Calculated properties

compound	symmetry	system	observed	method	remark	result
ZnGaAsS	R3m, No. 160	under biaxial strain of +0.75% in the (0001) plane	-	r²SCAN	-	a 3.951 Å; cell parameter along the c axis 19.09 Å; density 4.673 g/cm^3; average nearest-neighbour interatomic distance 2.382 Å; distance from arsenic to the closest atom in its first coordination shell 2.418 Å; distance from arsenic to the furthest atom in its first coordination sphere 2.428 Å
ordered In0.5Al0.5Sn	P4/mmm, No. 123	-	-	PBEsol	-	bulk elastic modulus 51 GPa
TaMo2	Cmmm, No. 65	-	-	PBEsol	-	electronic density of states near the Fermi level (within about 0.2 eV) 0.492 states/eV per atom; direction-averaged ω_p 7.565 eV; direction-averaged resistivity scaling figure of merit (ρ_0λ) 7.542 10⁻¹⁶ Ω m²
Tl2HfCl2Br4	C2/m	-	-	PBEsol	without LO-TO splitting	highest phonon wavenumber at q = 0 (without LO–TO splitting) 296 1/cm
CSi2	P2/m, No. 10	-	-	TASK	-	electronic density of states near the Fermi level (within about 0.4 eV) 0.138 states/eV per atom
Mo3Mn3Ir3Si2Ge	Imm2, No. 44	-	-	r²SCAN+rVV10	doubtful	electronic density of states near the Fermi level (within about 0.4 eV) 0.310 states/eV per atom; spin polarization around the Fermi energy 56.02 %; highest spin magnetic moment among all atomic sites 3.119 μB; excess enthalpy over a mechanical mixture of F-43m MoMnIrSi and F-43m MoMnIrGe 0.858 meV/atom
MnCd3O4	Pmmm, No. 47	-	-	PBEsol+SOC	not the ground state	total magnetic moment per atom 0.61 Bohr magnetons per atom
B19 NbPt	-	-0.8% [001] uniaxial strain	-	SG4	-	lowest zone-center optical phonon frequency (negative if imaginary) 90.02 1/cm
Sb2OSe2	C2/m, No. 12	-	-	r²SCAN+D3(BJ)	doubtful	hole eff. mass (directional harmonic avg.) 0.768 m_e
VIrNi	P6_3/mmc, No. 194	-	-	SevenNet-0 (machine-learned potential)	-	ΔE_f -0.32 eV/atom
CoPdAg2In	P3m1, No. 156	-	-	r²SCAN	-	ΔE_f 0.07 eV/atom
LuBiO3	R-3, No. 148	-	-	PBE0	-	calculated minimum vertical band gap 4.378 eV
Heusler HfPd2Sn	-	-	-	SevenNet-l3i5 (machine-learned potential)	-	cell volume per atom 18.1 Å^3/atom
Ga2AlAs3	I-4m2, No. 119	constrained to the Ga2AlP3 lattice	-	GW (G0W0 from r²SCAN)	-	calculated band gap E_g 1.78 eV
CaLaIn4	Imm2	-	-	r²SCAN	-	cell volume per atom 27.9 Å^3/atom
Al2S3	C2/m	-1% biaxial strain in the (001) plane	-	HSE06+D3(BJ)	-	lowest zone-center optical phonon frequency (negative if imaginary) 54.27 1/cm
Nb5Ta2	R-3m, No. 166	-	-	PET-OMAD-S (machine-learned potential)	-	bulk elastic modulus 154 GPa
CsAgAsCl6	C2, No. 5	+1% axial strain along [001] at fixed cross-section	-	PET-OMAD-S (machine-learned potential)	-	lowest zone-center optical phonon frequency (negative if imaginary) 29.23 1/cm
CdIn2SiO6	R3, No. 146	-	-	HSE06	-	calculated band gap E_g 3.02 eV
Hf2CO	P4/nmm, No. 129	-	-	SevenNet-0 (machine-learned potential)	-	cell volume per atom 12.1 Å^3/atom
VRuCoSi3	R3m, No. 160	under biaxial strain of +1% in the (0001) plane	-	r²SCAN+rVV10	-	cell volume per atom 14.0 Å^3/atom
ordered Cd0.5Zn0.5S	R3m, No. 160	-	-	Stillinger-Weber (force field)	-	cell volume per atom 22.1 Å^3/atom
AgAlS2	P3m1	-	AgAlS2 (I-42d): band gap 3.13 eV (single crystal, room-temperature gap)	HSE12	-	calculated minimum vertical band gap 3.302 eV
B2 CoGa	-	-	volume 11.98 Å³/atom (diffraction)	WC	-	cell volume per atom 11.6 Å^3/atom